Computed values

We ran LDA on PbSb4Te7 in P-3m1 and found that its volume is 31.4 Å³ per atom.

When TiHfN2 in P-6m2 (-1% strain applied along the [1-100] axis) is calculated with PBEsol, the volume is 10.3 Å³ per atom.

We ran SevenNet-0 (machine-learned potential) on Sc3InBN5 in R3m and found that its volume is 10.3 Å³ per atom.

When SnPbSc2O6 in R-3 is calculated with PBE, the volume is 14.6 Å³ per atom.

We ran PBEsol on AlPtTa3Nb3 in R3 ((0001) in-plane biaxial strain of +1.5%) and found that its volume is 17.2 Å³ per atom.

We ran PET-OMAD-S (machine-learned potential) on GaAuNCl in R3m and found that its volume is 15.2 Å³ per atom.

We ran PBE on ZnMgO2 in R-3m ((0001) in-plane biaxial strain of +0.75%) and found that its volume is 10.0 Å³ per atom.

When NbSiC2 in R3m is calculated with PBE, the volume is 12.4 Å³ per atom.

When MoLa2N2O2 in P-6m2 is calculated with PBEsol, the volume is 14.8 Å³ per atom.

We ran non-SCC DFTB (tight binding) on SiO2 in C2/m and found that its volume is 8.7 Å³ per atom. In the lab, SiO2 (P3221) shows a volume of 13.03 Å³/atom (diffraction).

We ran GFN1-xTB (tight binding) on silicon carbide in P3m1 and found that its volume is 11.8 Å³ per atom. In experiments on SiC (R3m), the volume is 10.33 Å³/atom (diffraction).

We ran PBE on cesium tin(IV) iodide double perovskite ((110) in-plane biaxial strain of -0.5%) and found that its volume is 48.2 Å³ per atom. When unstrained Cs2SnI6 (Fm-3m) is measured, the volume is 43.67 Å³/atom (293 K, diffraction).

When Al5PAs3Sb in Imm2 is calculated with GFN1-xTB (tight binding), the volume is 22.2 Å³ per atom.

When In4As3Sb in Cm (-0.8% strain applied along the [100] axis) is calculated with PET-OMAD-S+D3(BJ) (machine-learned potential), the volume is 28.7 Å³ per atom.

When MoZrPCl in Pmm2 is calculated with PBE+D3(BJ), the volume is 16.8 Å³ per atom.

When GaCuC in F-43m is calculated with PBEsol, the volume is 11.1 Å³ per atom.

When VHfN2 in P-6m2 is calculated with rSCAN, the volume is 10.0 Å³ per atom.

We ran MACE-MPA-0 (machine-learned potential) on ZrNbSi2O8 in I-4m2 and found that its volume is 11.1 Å³ per atom.

We ran PET-OMAD-S (machine-learned potential) on dicopper antimonide in P4/nmm ((001) in-plane biaxial strain of +1.5%) and found that its volume is 16.0 Å³ per atom. Experiment gives unstrained Cu2Sb (P4/nmm) a volume of 16.28 Å³/atom (diffraction).

When GaInCu2O4 in P-6m2 is calculated with PBE, the volume is 12.8 Å³ per atom.

We ran PBEsol+D3 on Mg2AsI in R3m and found that its volume is 30.0 Å³ per atom.

When CZTSe in I-42m ((001) in-plane biaxial strain of -1.6%) is calculated with PBEsol, the volume is 22.5 Å³ per atom. When unstrained Cu2ZnSnSe4 (I-42m) is measured, the volume is 22.93 Å³/atom (diffraction).

When WSnSeTe3 in P3m1 is calculated with rev-vdW-DF2, the volume is 27.2 Å³ per atom.

When NbMo in Cmmm (+1.5% biaxial strain in the (100) plane) is calculated with SCAN, the volume is 16.9 Å³ per atom.

When Ge5Si in P3m1 (P = 1 GPa) is calculated with GFN1-xTB (tight binding), the volume is 23.6 Å³ per atom.

We ran SevenNet-0 (machine-learned potential) on cubic perovskite BaRuO3 in Pm-3m (+2% uniaxial strain along [111]) and found that its volume is 13.6 Å³ per atom. As measured, unstrained BaRuO3 (R-3m) has a volume of 13.78 Å³/atom (diffraction).

We ran PBE on scandium niobate in P-4m2 (P = 12 GPa) and found that its volume is 10.2 Å³ per atom.

When Ir2Rh in P-3m1 is calculated with PBE, the volume is 14.3 Å³ per atom.

We ran MACE-MPA-0 (machine-learned potential) on Rh5B4 in P63/mmc (-1% uniaxial strain along [11-20]) and found that its volume is 10.9 Å³ per atom. In experiments on unstrained Rh5B4 (P63/mmc), the volume is 10.72 Å³/atom (diffraction).

We ran PET-MAD-S 1.6 (machine-learned potential) on SnNaN in P63mc and found that its volume is 17.6 Å³ per atom. Experimentally, it has a volume of 17.44 Å³/atom (220 K, diffraction).

We ran r²SCAN on CdPbS2 in P4/mmm (P = 1.5 GPa) and found that its volume is 23.0 Å³ per atom.

We ran PBEsol on Al2Sc3N5 in I4/mmm and found that its volume is 10.2 Å³ per atom.